Computed values

[AM05] K2Mn(SO4)2·2H2O in P-1: calculated electronic band gap = 2.51 eV
[r2SCAN+rVV10] pyrite-type NiSe2 in Pa-3: calculated electronic band gap = 0.00 eV
[PBE0] IrS2 in Pnma: calculated electronic band gap = 2.09 eV; vs experiment: optical gap 0.9 eV (298 K)
[DD-r2SCANH with spin-orbit coupling] double perovskite Ba2MgWO6 in Fm-3m, on the r2SCAN structure: calculated electronic band gap = 5.24 eV
[B3LYP] FeSi-type OsSi in P2_13, at the r²SCAN equilibrium geometry: calculated electronic band gap = 1.49 eV; vs experiment: band gap 0.34 eV (direct)
[HSE06, corrected for spin-orbit coupling] CsBa2SnS4Cl in P21/c: calculated electronic band gap = 3.74 eV; vs experiment: CsBa2SnS4Cl (α, monoclinic): band gap 2.6 eV
[r2SCAN0] YbFe2O4 in R-3m: calculated electronic band gap = 0.00 eV; vs experiment: YbFe2O4 (R-3m): optical gap 0.1 eV (approximate, linear extrapolation of absorption coefficient, ~50 nm film on YSZ (111), optical absorption edge extrapolation)
[DFT-PBEsol] orthorhombic Ru2Si3: calculated electronic band gap = 0.55 eV; vs experiment: band gap 1.08 eV (orthorhombic, single crystal, from intrinsic conduction, high-temperature resistivity)
[DFT-HSE06] KV2O4(IO3)3 in Ima2: calculated electronic band gap = 2.93 eV
[r2SCAN0] Tl2Te3 in Cc: calculated electronic band gap = 1.69 eV; vs experiment: Tl2Te3 (C2/c): band gap 0.7 eV
[PBE0] cubic RbCaF3: calculated electronic band gap = 9.35 eV; vs experiment: band gap 10.9 eV
[B3LYP] LiBa4Ga5Se12 in P-42_1c: calculated electronic band gap = 2.95 eV
[vdW-DF-cx] Cs2CdSn3Se8 in P212121: calculated electronic band gap = 0.97 eV; vs experiment: band gap 2.16 eV (orthorhombic)
[G0W0@r2SCAN, plus r2SCAN's shift by spin-orbit coupling] Rb4Ge(P2S6)2 in C2/c, geometry from r2SCAN plus rVV10 nonlocal correlation: calculated electronic band gap = 4.01 eV; vs experiment: Rb4Ge(P2S6)2 (monoclinic): band gap 3.0 eV
[an optimally tuned hybrid] CsErZnSe3 in Cmcm, geometry from r2SCAN plus rVV10 nonlocal correlation (remark: 4f levels left out): calculated electronic band gap = 3.80 eV; vs experiment: optical gap 2.56 eV (for the face normal to the 10.9 Å axis, at an unstated temperature, by optical absorption, on a single crystal)
[CAM-B3LYP] Cs3Bi2Br9 in P-3m1, on the r2SCAN+rVV10 structure: calculated electronic band gap = 5.60 eV; vs experiment: optical gap 2.5 eV (trigonal layered perovskite derivative, powder, UV-vis diffuse reflectance)